First-principles data

## argutite (germanium dioxide), (001) in-plane biaxial strain of +0.5%
PBE+D3(BJ)-ATM results
static dielectric constant κ: 15.2
observed: unstrained GeO2 (P42/mnm): static permittivity = 14.5 (single crystal, in the basal plane, infrared reflectance)

## LaYS$_3$ (lanthanum yttrium sulfide) (space group No. 156)
PBE results
remark: doubtful
static dielectric constant κ: 21.1

## BaMg$_2$P$_2$ (space group No. 164)
PBEsol results
static dielectric constant κ: 16.0

## Cd$_2$I$_3$Cl (space group No. 166), (0001) in-plane biaxial strain of -0.8%
PBE+D3(BJ) results
static dielectric constant κ: 9.4

## TiSiC$_2$ (space group No. 160)
PBEsol results
static dielectric constant κ: 20.0

## wurtzite magnesium telluride (space group No. 186), biaxially strained by +2.4% in the (0001) plane, cell otherwise fixed
PBEsol results
static dielectric constant κ: 8.3
observed: unstrained MgTe (β, wurtzite, P63mc): static permittivity = 6.1

## GaBP$_2$ (space group No. 115)
RPBE+D3 results
remark: doubtful
static dielectric constant κ: 11.7

## YBi$_2$O$_4$Cl (space group No. 123), (110) in-plane biaxial strain of +1.5%
PBEsol results
static dielectric constant κ: 27.8

## ZnS (zinc sulfide) (space group No. 186), lattice fixed to that of ZnSe
PBE results
static dielectric constant κ: 12.6
observed: unstrained ZnS (phase not stated): static permittivity = 8.3 (300 K)

## 1T-hafnium disulfide (space group No. 164), +3.38% shear, axes [1$\bar{1}$00] and [0001]
PBE+D3(BJ) results
static dielectric constant κ: 30.2
observed: unstrained HfS2 (CdI2 type, P-3m1): static permittivity = 23.1 (in the basal plane, 298 K, infrared reflectance)

## ScAlN$_2$ (space group No. 156)
PBEsol results
static dielectric constant κ: 11.7

## Sn$_3$SiO$_8$ (space group No. 3), lattice fixed to that of Sn$_3$GeO$_8$
PBEsol results
remark: doubtful
static dielectric constant κ: 14.8

## GaAl$_3$N$_4$ (space group No. 215)
PBE results
static dielectric constant κ: 9.1

## Rb$_2$SiF$_6$ (rubidium hexafluorosilicate) (space group No. 225), +0.5% [111] uniaxial strain
PBEsol results
static dielectric constant κ: 5.5

## BAl3P2As2 (space group P3m1)
PBEsol results
remark: doubtful
static dielectric constant κ: 11.7

## ScInN2 (space group R-3m), +1.6% biaxial strain in the (0001) plane
PBEsol results
static dielectric constant κ: 50.2

## beta-gallium nitride, +1.5% [111] uniaxial strain
PBE results
static dielectric constant κ: 11.3
observed: unstrained GaN (zincblende, F-43m): static permittivity = 9.3

## α-LiGaO2 (space group R-3m)
PBEsol results
static dielectric constant κ: 15.9
observed: LiGaO2 (Pna21): static permittivity = 8.5 (for longitudinal-wave transducer element)

## ScGaAlN$_3$ (space group No. 44)
PBE results
static dielectric constant κ: 79.1

## α-quartz silica, (0001) in-plane biaxial strain of -2.4%
PBEsol results
static dielectric constant κ: 4.8
observed: unstrained SiO2 (quartz, P3121): static permittivity = 4.34

## cubic potassium hexafluorosilicate (space group No. 225), -1.5% [111] uniaxial strain
PBEsol results
static dielectric constant κ: 6.0

## wurtzite cadmium sulfide (space group No. 186), -1.6% [11$\bar{2}$0] uniaxial strain
PBEsol results
remark: doubtful
static dielectric constant κ: 9.6
observed: unstrained CdS (hexagonal, P63mc): static permittivity = 10 (at 1 MHz)

## ZrCl$_4$ (zirconium tetrachloride) (space group No. 13), (001) in-plane biaxial strain of -1.2%
PBE+D3(BJ) results
static dielectric constant κ: 6.3

## hexagonal LaCl3 (space group P63/m), +1.2% biaxial strain in the (0001) plane
PBE results
static dielectric constant κ: 10.3
observed: unstrained LaCl3 (hexagonal, P63/m): static permittivity = 8.45 (single crystal, in the basal plane, 293 K, IR reststrahlen reflection fit)

## Na$_2$GeO$_3$ (sodium germanate) (space group No. 36)
PBEsol results
static dielectric constant κ: 6.1

## α-lead fluoride
PBEsol results
static dielectric constant κ: 37.6
observed: PbF2 (phase not stated): static permittivity = 26.3 (298 K)

## h-scandium nitride (space group No. 194)
PBEsol results
remark: doubtful
static dielectric constant κ: 34.6
observed: ScN (Fm-3m): static permittivity = 29.5 (film, spectroscopic ellipsometry)

## Al$_3$PAs$_2$ (space group No. 156)
PBE results
static dielectric constant κ: 11.2

## Al3AsSb2 (space group P3m1)
r2SCAN+D3(BJ)-ATM results
remark: doubtful
static dielectric constant κ: 11.1

## KNbO$_3$ (potassium niobate) (space group No. 99), uniaxial [110] strain of -2.25%, laterally clamped
PBEsol results
static dielectric constant κ: 555.8
observed: unstrained KNbO3 (perovskite, Amm2): static permittivity = 700 (298 K)

## MgZnO$_2$ (space group No. 156), (10$\bar{1}$0) in-plane biaxial strain of +2%
PBE results
static dielectric constant κ: 8.2

## SnGe$_2$Si$_3$N$_8$ (space group No. 12), +1.2% [100] uniaxial strain
PBEsol results
remark: doubtful
static dielectric constant κ: 16.1